DFT results

When V3Mo2 (R-3m) (-2.25% uniaxial strain along [0001]) is calculated with PBEsol, the calculated energy band gap is 0.00 eV.
We ran r²SCAN on ZnRh2O4 (zinc rhodate) (Fd-3m) and found that its calculated energy band gap is 1.38 eV. In the lab, ZnRh2O4 (Fd-3m) shows an optical gap of 2.1 eV (absorption onset, p-type).
When CaNb2O6 (calcium metaniobate) (C2/m) (-1% biaxial strain in the (001) plane) is calculated with HSEsol, the calculated energy band gap is 5.36 eV.
We ran PBEsol on BaSiP2O8 (C2/m) (-3% uniaxial strain along [010], other dimensions held) and found that its calculated energy band gap is 5.59 eV.
We ran HSE06 on Sr2Mn2OS2F2 (I4/mmm) and found that its calculated energy band gap is 2.82 eV.
We ran HSE06 on 2H-YCuO2 (P63/mmc) and found that its calculated energy band gap is 4.15 eV. When YCuO2 (phase not stated) is measured, the optical gap is 3.5 eV.
We ran PBEsol on Mg7Se2Te5 (R3m) (+5.4% shear strain between [11-20] and [0001]) and found that its calculated energy band gap is 1.73 eV.
When ScGa3Se2Te4 (R3m) is calculated with r2SCAN+rVV10, the calculated energy band gap is 0.00 eV.
We ran r²SCAN on Sr2ZrTiO6 (Pm) and found that its calculated energy band gap is 4.35 eV.
When In2Ga6Se7S (P3m1) (+1% biaxial strain in the (0001) plane) is calculated with LDA, the calculated energy band gap is 0.33 eV.
We ran PBE0 on Mg2CdZnTe4 (P-4m2) (at 3 GPa) and found that its calculated energy band gap is 3.31 eV.
When Na2HgSiS3Se (Cm) is calculated with HSE06, the calculated energy band gap is 2.05 eV.
When ordered Cd0.75Hg0.25S (Cmmm) is calculated with r2SCANh+SOC (remark: doubtful), the calculated energy band gap is 0.86 eV.
We ran HSE06 on Pt2Ge3S2Se3 (R3m) (at 0.5 GPa) and found that its calculated energy band gap is 0.00 eV.
We ran HSE06 on BaTeSe2 (P4mm) (+1% biaxial strain in the (001) plane) and found that its calculated energy band gap is 0.00 eV.
We ran HSE06 on RhSc2AlS6 (R-3) and found that its calculated energy band gap is 1.44 eV.
When CdSe (cadmium(II) selenide) (R3m) (-3% uniaxial strain along [1-100], other dimensions held) is calculated with r²SCAN, the calculated energy band gap is 1.07 eV. Experiment gives unstrained CdSe (P63mc) a band gap of 1.82 eV (8 K, wavelength-modulated reflectivity).
When Mg3BiClI2 (Pm) is calculated with HSE06, the calculated energy band gap is 1.26 eV.
When Rb2NaP (P63/mmc) is calculated with ωB97X, the calculated energy band gap is 4.63 eV.
When IrPt3Sn8 (Pm-3m) is calculated with HSE06, the calculated energy band gap is 0.00 eV.
When Li2SrBr4 (C2/m) is calculated with DD-PBE0, the calculated energy band gap is 7.41 eV.
When SrC2N2Se2 (C2/c) (on the lattice of CaC2N2Se2) is calculated with DD-RSH-CAM, the calculated energy band gap is 5.34 eV.
When Mg2Cd4Te2SSe3 (Cm) (on the lattice of Mg2Ge4Te2SSe3) is calculated with PBEsol, the calculated energy band gap is 0.00 eV.
We ran AM05 on PtAu2Zn (P4/mmm) (on the lattice of NiAu2Zn) and found that its calculated energy band gap is 0.00 eV.